Simulation summary

r2SCAN predicts that In3Se2S2 [C2/m] (-1.5% (001) biaxial strain) has an average volume per atom of 23.5 Å3/atom.

r2SCAN+SOC predicts that IrRu3 [Cmmm] has an average volume per atom of 13.7 Å3/atom.

HSE06 predicts that SrNb2Au2 [I4/mmm] has a density of states within about 0.2 eV of the Fermi energy of 0.821 states/eV per atom.

PET-OMat-S (machine-learned potential) predicts that rock-salt ScP has an average volume per atom of 18.8 Å3/atom. In experiments on it, the volume is 18.74 Å³/atom (diffraction).

HSE06 predicts that V6AgNi [Pm-3] has a density of states within about 0.2 eV of the Fermi energy of 0.997 states/eV per atom.

LDA predicts that BeZn3S4 [P-43m] has a theoretical bandgap of 2.58 eV.

BEEF-vdW gives CaCo2SiPb [I4mm] a density of states within about 0.2 eV of the Fermi energy of 0.462 states/eV per atom.

PBEsol predicts that CsKSe [R-3m] has an average volume per atom of 42.1 Å3/atom.

PET-MAD-S 1.6 (machine-learned potential) gives Sn3Ge2Si [Imm2] a lowest q = 0 optical phonon frequency ν_opt (minus sign if imaginary) of 60.49 1/cm, a lattice thermal conductivity at 300 K, averaged over x, y and z of 18.24 W/(m K) and a Tr(κL)/3 at 300 K with zero isotopic mass variance of 19.79 W/(m K).

PBEsol predicts that NbIrRhPt [Pmmm] (remark: without LO-TO splitting) has a highest phonon wavenumber at q = 0 (without LO–TO splitting) of 207 1/cm.

LDA predicts that FeAl2 [Fddd] has a formation energy from the elements of -0.41 eV/atom. In the lab, FeAl2 (P-1) shows a formation enthalpy of -18.9 kcal/mol (298 K).

GW (G0W0@r2SCAN) predicts that Cs4Zn4AsP3 [Imm2] has a theoretical bandgap of 1.15 eV.

HSE06 predicts that Zn4SSeTe2 [I-42m] has a theoretical bandgap of 1.91 eV.

r2SCAN gives baddeleyite-type HfO2 an E − E(Pca21) of -20.63 meV/atom.

HSE06 gives HfNb2C [Cmmm] a theoretical bandgap of 0.00 eV.

r2SCAN gives Co2Si [P-62m] (remark: without LO-TO splitting) a highest phonon wavenumber at q = 0 (without LO–TO splitting) of 525 1/cm.

HSE06+D3(BJ) predicts that VReS3Te [P3m1] (remark: doubtful: a missing or small moment may come from starting with too little spin, or none) has a lowest q = 0 optical phonon frequency ν_opt (minus sign if imaginary) of 50.58 1/cm.

HSE06 predicts that CsK2Br3 [I4/mmm] has a me* of 0.39 m0.

PET-OMAD-S (machine-learned potential) gives Ga3Al2P3N2 [R3m] an elastic constant C44 of 45.89 GPa, a νH of 0.281, an empirically predicted hardness HV of 8.022 GPa, a polycrystalline longitudinal sound velocity of 6.672 km s⁻¹, a polycrystalline shear wave velocity of 3.683 km s⁻¹ and a Debye temperature (elastic) of 482.1 K.

HSE06+D3 predicts that TiZr3SSe7 [P3m1] has an a-axis lattice constant of 3.707 Å, a cell length c of 24.91 Å, a mass per unit volume of 5.078 g/cm3, a mean nearest-neighbour distance of 2.628 Å, a smallest first-neighbour distance of selenium of 2.579 Å and a maximum distance from Se to its first-shell neighbors of 2.683 Å.

r2SCAN+SOC gives ZrTaRu2 [P4/mmm] a formation energy from the elements of -0.54 eV/atom.

r2SCAN predicts that K4AuBr2Cl [P2/m] has a formation energy from the elements of -1.65 eV/atom.

PBEsol predicts that InAl3N2As2 [P3m1] (-0.5% biaxial strain in the (11-20) plane) (remark: doubtful) has an electron-phonon coupling constant λ of 0.167 and a 300 K electron mean free path of 21.06 nm.

r2SCAN gives Zr2Zn [C2/m] an average volume per atom of 20.4 Å3/atom.